Computed values

1. WSTe [R3m]: r2SCAN+rVV10 (remark: doubtful: it includes the strain energy of another functional's geometry) formation energy from the elements -0.44 eV atom⁻¹
2. O6 Si2 Sn1 [C2, No. 5], +1.6% biaxial strain in the (001) plane, other dimensions held: DFT-PBE average electron effective mass 0.59 mₑ
3. Ga3LuO6 [R3]: MACE-MPA-0 (machine-learned potential) modulus of rigidity (Hill average) 68.75 GPa, Hill Young's modulus EH 182.4 GPa, single-crystal elastic constant C11 302.5 GPa, single-crystal elastic constant C12 157.2 GPa, single-crystal elastic constant C13 105.7 GPa, single-crystal elastic constant C33 252.0 GPa
4. Al4 Mn1 Te8 Zn1 [C2, No. 5], -0.5% biaxial strain in the (001) plane: MACE-MPA-0 (machine-learned potential) elastic strain energy 0.278 meV atom⁻¹, ⟨σ∥⟩ (tension positive) -0.280 GPa
5. Li3SI [R3]: DFT-PBE lowest q = 0 optical phonon frequency ν_opt (minus sign if imaginary) 32.64 cm^-1, orientationally averaged electronic relative permittivity εr,∞ 4.158, zero-frequency electronic refractive index (directional average) 2.039, birefringence (ne − no) 0.000
6. ThSi [P63/mmc], +1.5% uniaxial strain along [0001]: DFT-PBEsol lowest q = 0 optical phonon frequency ν_opt (minus sign if imaginary) 54.81 cm^-1
7. Bi1 Sb1 Se2 Te1 [R3m, No. 160]: PBE+D3 average electron effective mass 0.12 mₑ
8. C5 Ge1 Si4 [I-4m2, No. 119], +2.4% biaxial strain in the (001) plane: PBE+D3(BJ) calculated minimum direct band gap 1.444 eV
9. Ba2AuVO6 [I4/mmm]: PBE+U magnetic moment 0.00 μB per atom
10. Zr6CoGa2 [P-62m]: revPBE electronic density of states near the Fermi level (within about 0.2 eV) 1.183 states/eV per atom
11. ZnSnBr6, sheet, +4% biaxial strain in its plane: DFT-PBEsol mean nearest-neighbour distance 2.634 Å, vertical height h between the lowest and highest atoms 2.984 Å, minimum first-shell coordination distance d_min of Sn 2.643 Å, longest Sn–neighbour distance in the first coordination sphere 2.643 Å
12. As3 In4 P1 [Cmm2, No. 35], +1.2% biaxial strain in the (100) plane: PET-OMAD-S+D3(BJ) (machine-learned potential) (remark: without LO-TO splitting) highest-frequency Γ mode without LO–TO splitting 314 cm^-1
13. C1 O4 Si1 [P2₁, No. 4], +2.4% biaxial strain in the (010) plane: DFT-r2SCAN elastic strain energy 5.792 meV atom⁻¹, ⟨σ∥⟩ (tension positive) 4.096 GPa
14. C5 Mo2 Si3 [P3m1, No. 156]: DFT-PBEsol electronic density of states near the Fermi level (within about 0.2 eV) 0.341 states/eV per atom
15. Ca1 Li1 Sb1 [P4/nmm, No. 129], +2% biaxial strain in the (001) plane: PET-OMat-S+D3(BJ) (machine-learned potential) lowest q = 0 optical phonon frequency ν_opt (minus sign if imaginary) 83.26 cm^-1
16. Hf3 Nb1 S8 [P2/m, No. 10], +3% uniaxial strain along [010], other dimensions held: PBE+D3(BJ) elastic strain energy 8.044 meV atom⁻¹, uniaxial stress σ (positive in tension) 4.144 GPa
17. orthorhombic Ca₂Si [Pnma, No. 62]: PET-OMAD-S (machine-learned potential) (remark: without LO-TO splitting) highest-frequency Γ mode without LO–TO splitting 262 cm^-1
18. theta-Al₂O₃, -2% uniaxial strain along [001]: rigid-ion Morse (force field) elastic strain energy 2.764 meV atom⁻¹, uniaxial stress σ (positive in tension) -4.955 GPa
19. C1 Mn3 Sn1 [Pm-3m, No. 221], +2.4% biaxial strain in the (111) plane, other dimensions held: MACE-MPA-0 (machine-learned potential) elastic strain energy 9.647 meV atom⁻¹, ⟨σ∥⟩ (tension positive) 4.984 GPa
20. As2 In3 P1 [C222, No. 21]: r2SCAN+rVV10 (remark: doubtful: it includes the strain energy of another functional's geometry) formation energy from the elements -0.35 eV atom⁻¹
21. Li2ZnSnS4 [I-4]: vdW-DF-cx average electron effective mass 0.37 mₑ
22. Al1 Cu2 Ga1 O4 [Imm2, No. 44], +1% biaxial strain in the (001) plane: DFT-r2SCAN elastic strain energy 2.710 meV atom⁻¹, ⟨σ∥⟩ (tension positive) 4.379 GPa
23. As1 Li3 [Fm-3m, No. 225]: revPBE+D3(BJ) V/N 12.8 Å3/atom; vs experiment: As1 Li3 (P63/mmc): volume = 16.27 Å³/atom (diffraction)
24. CaVCl5 [C2/c]: PET-OMat-S (machine-learned potential) formation energy from the elements -1.85 eV atom⁻¹